First-principles data

When Ca2C3 (Pnnm, no. 58) is calculated with PBEsol, the atomic volume is 16.6 Å³ per atom. We ran BEEF-vdW on CoPd (P3m1, no. 156) and found that its largest single-site spin moment (m_max) is 1.983 μ_B. In experiments on CoPd (phase not stated), the ordered moment is 1.97 μB (for Co, neutron diffraction). When the point defect Sb_Bi in tetradymite Bi2Te2S (site fraction 1/14) is calculated with DD-r2SCANH, the theoretical largest gap near EF is 0.785 eV and the theoretical energy gap between occupied and unoccupied states is 0.785 eV. In the lab, undoped Bi2Te2S (R-3m) shows a band gap of 0.22 eV (polycrystal, from the Seebeck coefficient against temperature). When the point defect Nb_V in FrVN2 (Fd-3m, no. 227) (site fraction 1/8) is calculated with r2SCAN+SOC, the substitutional energy is -0.26 eV. We ran optB88-vdW on RuSn (Pm-3m, no. 221) (remark: doubtful: it includes the strain energy of another functional's geometry) and found that its E_form is 0.24 eV/atom. When Sc3Ru2IrAl3 (P-62m) is calculated with PBEsol, the E_form is -0.67 eV/atom. When a (001) slab of MnSi2 (I4/mmm, no. 139) (slab thickness = 3.7 Å) is calculated with LDA, the magnetic moment is 0.80 μ_B/atom. We ran HSE06 on Na4AgI5 (R-3m, no. 166) and found that its unit cell dimension a is 4.539 Å and its lattice parameter c is 55.52 Å. When the point defect v_Ni (q = 0) (next to 2 Co, 4 Ni and 6 Pt) in CoPt4Ni3 (C2/m, no. 12) (24-atom simulation cell, with respect to the elemental phases) is calculated with PBEsol, the ΔEf is 1.24 eV. When the point defect Nb_Si in lonsdaleite Si (site fraction 1/36) is calculated with PBEsol+DMFT, the largest persistent d-electron local moment in the paramagnet is 0.961 μ_B and the largest instantaneous d-shell magnetic moment is 1.878 μ_B. We ran HSE06 on the point defect v_Cd (q = 0) in ordered Cd0.25Hg0.25Zn0.5S (I-4, no. 82) (32-atom simulation cell) (remark: doubtful: the moment doesn't fit the electron count, so bands are partly filled on this k-mesh) and found that its theoretical largest gap near EF is 1.692 eV, its theoretical energy gap between occupied and unoccupied states is 0.000 eV, its net magnetic moment of the simulation cell (spin only) is 1.75 μ_B and its largest single-site spin moment (m_max) is 0.246 μ_B. We ran HSE06+D3(BJ) on Po6Bi5AsSe3 (Cm) and found that its theoretical bandgap is 0.25 eV. When the point defect v_Mg (q = 0) in LiMgFeO3 (C2, no. 5) (36-atom simulation cell) is calculated with PBEsol, the net magnetic moment of the simulation cell (spin only) is 2 μ_B and the largest single-site spin moment (m_max) is 3.686 μ_B. We ran HSE06 on the point defect Ca_Sn (q = 0) (next to 8 Ca and 2 Sn) in Ca4MgSn3 (C2/c, no. 15) (32-atom simulation cell) (remark: doubtful) and found that its N(E) within ~0.4 eV of EF is 0.146 states/eV per atom. When the (010) surface of TaW4Mo (P21/m) (8.9 Å film) is calculated with HSE06, the theoretical bandgap is 0.00 eV. We ran r²SCAN on the (100) surface of La2Ni2Sn (P4/mbm) (11.2 Å film) and found that its average distance from each atom to its closest neighbor is 2.666 Å, its height difference between the highest and lowest nuclei in the film is 10.30 Å and its shortest interatomic contact is 2.381 Å.